Task: estimate the PET-OMat-S (machine-learned potential) result for Mn8Cr [I4/mmm].
Answer: heat of formation 0.05 eV atom⁻¹

Q: What does r2SCAN+rVV10 give for rhombohedral CdHg₂S₅Sn₂ [R3m] (remark: doubtful: it includes the strain energy of another functional's geometry)?
A: The heat of formation is -0.40 eV atom⁻¹.

Task: estimate the PBEsol result for nickeline (AsNi) (under biaxial strain of +2.25% in the (0001) plane) (remark: without LO-TO splitting).
Answer: highest phonon wavenumber at q = 0 (without LO–TO splitting) 318 cm^-1

Task: estimate the rVV10 result for tetragonal HgMoO₄ [I4₁/a] (remark: without LO-TO splitting).
Answer: highest phonon wavenumber at q = 0 (without LO–TO splitting) 821 cm^-1

Task: estimate the rMS-RPBEl result for trigonal AsIn₆P₄Sb [P3m1] (under biaxial strain of -2% in the (0001) plane).
Answer: average volume per atom 27.4 Å3/atom

Task: estimate the PBEsol result for cubic Br₆TlV [F4̄3m].
Answer: lowest optical-branch frequency at the BZ center (negative for an imaginary mode) -35.63 cm^-1, threshold energy for strong absorption (10 per micrometer) 0.769 eV, 589 nm reflectivity 9.872 %, k (589 nm) 0.210, real refractive index (193 nm) 1.239 and k (193 nm) 0.837

Q: What does HSE06 give for Tl2GeSe3 [P-1]?
A: The calculated Eg is 1.78 eV.
In the lab, Tl2GeSe3 (P-1) shows a band gap of 1.7 eV (triclinic).

Q: What does r2SCAN give for hexagonal SeZn [P6₃/mmc]?
A: The DOS within ~0.2 eV of EF is 0.073 states/eV per atom and the relative energy (rocksalt phase = 0) is 13.35 meV atom⁻¹.

Q: What does r2SCAN give for Au3NiSn3 [R-3]?
A: The average volume per atom is 20.4 Å3/atom.

Task: estimate the EAM (force field) result for orthorhombic Co₃Ni [Pmmn].
Answer: lowest optical-branch frequency at the BZ center (negative for an imaginary mode) 130.3 cm^-1

Q: What does mBJ give for orthorhombic HfNO₂Sc [I2₁2₁2₁] (under biaxial strain of +2% in the (001) plane)?
A: The calculated Eg (direct) is 3.617 eV.

Task: estimate the r2SCAN result for rhombohedral Cl₆CsV [R3̄m].
Answer: effective mass of electrons 1.33 m_0

Task: estimate the r2SCAN result for trigonal CdPb₅Se₆ [P3̄m1] (under 2 GPa).
Answer: calculated Eg (direct) 0.655 eV

Q: What does r2SCAN give for tetragonal BiTe [P4/mmm]?
A: The average volume per atom is 33.6 Å3/atom.
In experiments on BiTe (P-3m1), the volume is 33.94 Å³/atom (diffraction).

Q: What does r2SCAN give for BaSb [Fm-3m]?
A: The DOS within ~0.2 eV of EF is 1.594 states/eV per atom, the average Fermi velocity is 3.592 10⁵ m/s and the relative total energy (P6̄2m phase taken as zero) is 339.5 meV atom⁻¹.

Task: estimate the SevenNet-l3i5 (machine-learned potential) result for Ti6W5Al [Immm].
Answer: average volume per atom 16.0 Å3/atom

Task: estimate the vdW-DF2 result for trigonal Mg₃Pt₂ [P3̄m1].
Answer: average volume per atom 19.9 Å3/atom

Q: What does PET-OMat-S (machine-learned potential) give for rhombohedral AuSbSn [R3̄m]?
A: The elastic stiffness constant C11 is 77.87 GPa, the elastic stiffness constant C12 is 50.70 GPa, the elastic stiffness constant C13 is 36.18 GPa, the elastic stiffness constant C33 is 34.64 GPa and the elastic stiffness constant C44 is -6.34 GPa.

Task: estimate the PBEsol result for Pb3Ge5Se2Te6 [Cm].
Answer: average volume per atom 27.6 Å3/atom

Q: What does HSE06 give for trigonal Cu₅NiRh₄ [P3m1] (under biaxial strain of -0.5% in the (0001) plane)?
A: The DOS within ~0.2 eV of EF is 0.418 states/eV per atom, the spin polarisation of the electronic states near the Fermi level is -10.09 % and the maximum site-projected spin moment is 1.176 μB.

Q: What does LDA give for Cs2GeCl3Br [I4mm] (on the lattice of Cs2SnCl3Br)?
A: The calculated Eg is 1.81 eV.

Q: What does PBEsol give for rhombohedral La₂NiO₁₂Sr₂W₂ [R3̄m] (under 20 GPa)?
A: The net spin moment is 0.11 μ_B/atom.
Measurements on La2NiO12Sr2W2 (R-3) at ambient pressure find a saturation moment per atom of 0.1016 μB (powder, 2 K, SQUID saturation magnetization).

Q: What does r2SCAN give for hexagonal Ga₂PdPtTi₂ [P6̄m2]?
A: The heat of formation is -0.79 eV atom⁻¹.

Task: estimate the rVV10+SOC result for hexagonal B₂Mn [P6/mmm] (under uniaxial strain of +1.2% in the [0001] direction).
Answer: net spin moment 0.00 μ_B/atom
In the lab, unstrained B2Mn (AlB2 type, P6/mmm) shows a saturation moment per atom of 0.0833 μB (bulk magnetic measurements).